With PET-MAD-S 1.6+D3(BJ) (machine-learned potential), we obtain for Be3 C1 S1 in No. 156 (remark: doubtful: it relaxed to a cell whose proportions differ from the given one's by over 8%; without LO-TO splitting) a maximum zone-center phonon frequency (no LO-TO splitting) of 791 cm⁻¹. With TPSS, we obtain for hexagonal GaN (remark: without LO-TO splitting) a maximum zone-center phonon frequency (no LO-TO splitting) of 675 cm⁻¹. Experimentally, it has a highest zone-centre phonon of 692 cm⁻¹ (300 K, inelastic x-ray scattering). Calculations on ordered Hg0.5Zn0.5Se in No. 160 (biaxially strained by +2% in the (0001) plane) with PBEsol+D3(BJ) (remark: without LO-TO splitting) yield a maximum zone-center phonon frequency (no LO-TO splitting) of 229 cm⁻¹. With LDA, we obtain for Bi2 Ge1 In2 S7 in No. 164 (remark: without LO-TO splitting) a maximum zone-center phonon frequency (no LO-TO splitting) of 284 cm⁻¹. Calculations on cubic CsPbF3 in No. 221 with LDA (remark: without LO-TO splitting) yield a maximum zone-center phonon frequency (no LO-TO splitting) of 245 cm⁻¹. Calculations on Al1 In6 P3 Sb4 in No. 160 with PBEsol (remark: without LO-TO splitting) yield a maximum zone-center phonon frequency (no LO-TO splitting) of 316 cm⁻¹. With MACE-MPA-0 (machine-learned potential), we obtain for Hf5 N6 W1 in No. 123 (remark: without LO-TO splitting) a maximum zone-center phonon frequency (no LO-TO splitting) of 484 cm⁻¹. With PBEsol, we obtain for TiMoAlC in P-3m1 (+3% biaxial strain in the (0001) plane, other dimensions held) (remark: without LO-TO splitting) a maximum zone-center phonon frequency (no LO-TO splitting) of 616 cm⁻¹. With MACE-MPA-0 (machine-learned potential), we obtain for zinc-blende GaSb in F-43m (+3% uniaxial strain along [111]) (remark: without LO-TO splitting) a maximum zone-center phonon frequency (no LO-TO splitting) of 196 cm⁻¹. As measured, GaSb (F-43m) has a highest zone-centre phonon of 226 cm⁻¹ (by Raman scattering, on a bulk sample). Calculations on ordered NiGa0.5Al0.5 in No. 225 with PET-OMat-S (machine-learned potential) (remark: without LO-TO splitting) yield a maximum zone-center phonon frequency (no LO-TO splitting) of 296 cm⁻¹. Calculations on TiAlN2 in P4/mmm with PBEsol (remark: without LO-TO splitting) yield a maximum zone-center phonon frequency (no LO-TO splitting) of 602 cm⁻¹. With PBE, we obtain for NiAs-type MnSe (remark: without LO-TO splitting) a maximum zone-center phonon frequency (no LO-TO splitting) of 191 cm⁻¹. Calculations on cubic perovskite BaMoO3 in No. 221 (biaxially strained by +1% in the (110) plane) with MACE-MPA-0 (machine-learned potential) (remark: without LO-TO splitting) yield a maximum zone-center phonon frequency (no LO-TO splitting) of 432 cm⁻¹. With r2SCAN, we obtain for ordered Sn0.5Ge0.5O2 in No. 65 (remark: without LO-TO splitting) a maximum zone-center phonon frequency (no LO-TO splitting) of 808 cm⁻¹. With SevenNet-l3i5+D3(BJ) (machine-learned potential), we obtain for In1 O4 Tl1 Zn1 in No. 160 (remark: without LO-TO splitting) a maximum zone-center phonon frequency (no LO-TO splitting) of 550 cm⁻¹. With MACE-MPA-0 (machine-learned potential), we obtain for Bi1 Se4 Ta1 in No. 65 (remark: without LO-TO splitting) a maximum zone-center phonon frequency (no LO-TO splitting) of 216 cm⁻¹. With PBE, we obtain for Mg3ZnO4 in R-3m (-1% uniaxial strain along [11-20]) (remark: without LO-TO splitting) a maximum zone-center phonon frequency (no LO-TO splitting) of 634 cm⁻¹. With PW91, we obtain for a sheet of HfTe2 (+3% biaxial strain in its plane) (remark: without LO-TO splitting) a maximum zone-center phonon frequency (no LO-TO splitting) of 167 cm⁻¹. Calculations on C3 Ge1 Si4 in No. 215 with MACE-MPA-0 (machine-learned potential) (remark: without LO-TO splitting) yield a maximum zone-center phonon frequency (no LO-TO splitting) of 586 cm⁻¹. With PBE, we obtain for La2 N1 P1 in No. 166 (biaxially strained by -1% in the (0001) plane) (remark: without LO-TO splitting) a maximum zone-center phonon frequency (no LO-TO splitting) of 352 cm⁻¹. Calculations on CoPtPd2Ni4 in P4mm with PET-OMat-S (machine-learned potential) (remark: without LO-TO splitting) yield a maximum zone-center phonon frequency (no LO-TO splitting) of 256 cm⁻¹. With MACE-MPA-0 (machine-learned potential), we obtain for Br1 P1 Sr1 in No. 107 (remark: without LO-TO splitting) a maximum zone-center phonon frequency (no LO-TO splitting) of 330 cm⁻¹. With PBE, we obtain for F3 La1 in No. 62 (+1% [100] uniaxial strain, lateral dimensions fixed) (remark: without LO-TO splitting) a maximum zone-center phonon frequency (no LO-TO splitting) of 426 cm⁻¹. Calculations on c-BN (biaxially strained by +1.5% in the (111) plane) with PBE (remark: without LO-TO splitting) yield a maximum zone-center phonon frequency (no LO-TO splitting) of 1027 cm⁻¹. In the lab, unstrained BN (zinc blende (cubic), F-43m) shows a highest zone-centre phonon of 1056 cm⁻¹ (Raman scattering). Calculations on Hf1 O6 Pb1 Zn2 in No. 146 with SevenNet-0 (machine-learned potential) (remark: without LO-TO splitting) yield a maximum zone-center phonon frequency (no LO-TO splitting) of 641 cm⁻¹. With PBEsol, we obtain for alpha-KHF2 (-0.75% uniaxial deformation along [110]) (remark: without LO-TO splitting) a maximum zone-center phonon frequency (no LO-TO splitting) of 1652 cm⁻¹. When unstrained KHF2 (I4/mcm) is measured, the highest zone-centre phonon is 1450 cm⁻¹ (infrared absorption between 90 and 293 K). Calculations on B1 Ga1 P2 in No. 160 (biaxially strained by -4.5% in the (0001) plane) with PET-OMat-S+D3(BJ) (machine-learned potential) (remark: without LO-TO splitting) yield a maximum zone-center phonon frequency (no LO-TO splitting) of 726 cm⁻¹. Calculations on TaSi3CGe3 in Cm with PET-MAD-S 1.6 (machine-learned potential) (remark: without LO-TO splitting) yield a maximum zone-center phonon frequency (no LO-TO splitting) of 690 cm⁻¹. Calculations on As1 Nb1 O6 Sr2 in No. 123 with SevenNet-l3i5 (machine-learned potential) (remark: without LO-TO splitting) yield a maximum zone-center phonon frequency (no LO-TO splitting) of 601 cm⁻¹. With PET-OMat-S (machine-learned potential), we obtain for zinc-blende Si0.5Ge0.5 (remark: without LO-TO splitting) a maximum zone-center phonon frequency (no LO-TO splitting) of 399 cm⁻¹. Measurements on Si0.5Ge0.5 (diamond-type random alloy, Fd-3m) find a highest zone-centre phonon of 490 cm⁻¹ (film, 300 K, Raman scattering). With PET-OMat-S (machine-learned potential), we obtain for Lu1 Na1 S2 in No. 166 (applied [1-100]–[11-20] shear of +1.2%) (remark: without LO-TO splitting) a maximum zone-center phonon frequency (no LO-TO splitting) of 278 cm⁻¹. Calculations on rock-salt HfC in Fm-3m (+0.5% biaxial strain in the (001) plane) with PBEsol (remark: without LO-TO splitting) yield a maximum zone-center phonon frequency (no LO-TO splitting) of 458 cm⁻¹.